Q: What does DFT-r2SCAN give for Mo₃Pt₅ (space group Cmmm, orthorhombic)?
A: The volume is 15.2 Å³ per atom.

Q: What does r²SCAN+D3(BJ) give for fcc argon?
A: The volume is 37.1 Å³ per atom.

Q: What does HSE06+D3(BJ) give for 1T-NbSe2 (space group P-3m1) (+1.2% uniaxial strain along [11-20])?
A: The volume is 20.0 Å³ per atom.
In the lab, unstrained NbSe2 (P-6m2) shows a volume of 22.24 Å³/atom (diffraction).

Q: What does MS0 give for AgBiTe2 (space group R-3m) (started as P-3m1)?
A: The volume is 28.3 Å³ per atom.
Experimentally, AgBiTe2 (P-3m1) has a volume of 29.89 Å³/atom (diffraction).

Task: estimate the DFT-PBEsol result for GeLi₂RaSe₄ (space group I4̄2m, tetragonal) (uniaxially strained by -0.8% along [100]).
Answer: volume 25.9 Å³ per atom

Q: What does DFT-r2SCAN give for AlGaN₇Sc₅ (space group R3m, rhombohedral)?
A: The volume is 10.7 Å³ per atom.

Q: What does MACE-MPA-0 (machine-learned potential) give for Nb₉Ta (space group P4/mmm, tetragonal)?
A: The volume is 18.3 Å³ per atom.

Q: What does DFT-PBEsol give for Ti5CuNi2 (space group I4/mmm)?
A: The volume is 13.9 Å³ per atom.

Q: What does PET-OMAD-S (machine-learned potential) give for BaIrO₂ (space group Cmcm, orthorhombic)?
A: The volume is 17.0 Å³ per atom.

Task: estimate the DFT-r2SCAN result for As₄GeSnZn₂ (space group Fmm2, orthorhombic).
Answer: volume 23.9 Å³ per atom

Task: estimate the DFT-HSE06 result for MoTa₄Ti (space group F4̄3m, cubic).
Answer: volume 18.2 Å³ per atom

Q: What does r²SCAN+D3(BJ) give for S₆Se₄Sn₃Ti₂ (space group P3m1, trigonal)?
A: The volume is 22.7 Å³ per atom.

Q: What does rev-vdW-DF2 give for Pd3SnSSe4 (space group P3m1)?
A: The volume is 19.9 Å³ per atom.

Task: estimate the r²SCAN+D3(BJ) result for C₃H₂F₆O₄S₂ (space group P2₁, monoclinic) (under an applied pressure of 1 GPa).
Answer: volume 11.4 Å³ per atom
In experiments on C3H2F6O4S2 (P21) at ambient pressure, the volume is 13.13 Å³/atom (294 K, diffraction).

Task: estimate the r²SCAN+rVV10 result for F₈NbSc (space group Amm2, orthorhombic).
Answer: volume 11.6 Å³ per atom

Task: estimate the DFT-PBEsol result for AgCu2Ga5 (space group Cm).
Answer: volume 15.4 Å³ per atom

Task: estimate the DFT-PBEsol result for HfZr3Ni2Ge2Si2 (space group Cm) (-4.5% biaxial strain in the (010) plane).
Answer: volume 15.2 Å³ per atom

Q: What does PET-OMAD-S+D3(BJ) (machine-learned potential) give for Ga₇InSe₆Te₂ (space group P3m1, trigonal) (under an applied pressure of 2 GPa)?
A: The volume is 23.5 Å³ per atom.

Q: What does DFT-PBEsol give for MnRh2Ga (space group I4/mmm)?
A: The volume is 13.3 Å³ per atom.

Q: What does PET-OMAD-S (machine-learned potential) give for Ti₄W₅ (space group P3̄m1, trigonal) (+2% (101̄0) biaxial strain)?
A: The volume is 15.8 Å³ per atom.

Task: estimate the MACE-MPA-0 (machine-learned potential) result for Ga₄S₇Sn (space group Pc, monoclinic) (+2% (001) biaxial strain).
Answer: volume 25.4 Å³ per atom
In experiments on unstrained Ga4S7Sn (Pc), the volume is 22.91 Å³/atom (293 K, diffraction).

Q: What does MACE-MPA-0 (machine-learned potential) give for In5GaSb6 (space group C222) (+3% biaxial strain in the (010) plane)?
A: The volume is 35.7 Å³ per atom.

Q: What does rev-vdW-DF2 give for S₁₀SnZr₄ (space group C2/m, monoclinic)?
A: The volume is 22.7 Å³ per atom.

Task: estimate the PET-OMat-S (machine-learned potential) result for Mn₃Ru₄Zn (space group R3̄m, rhombohedral).
Answer: volume 13.4 Å³ per atom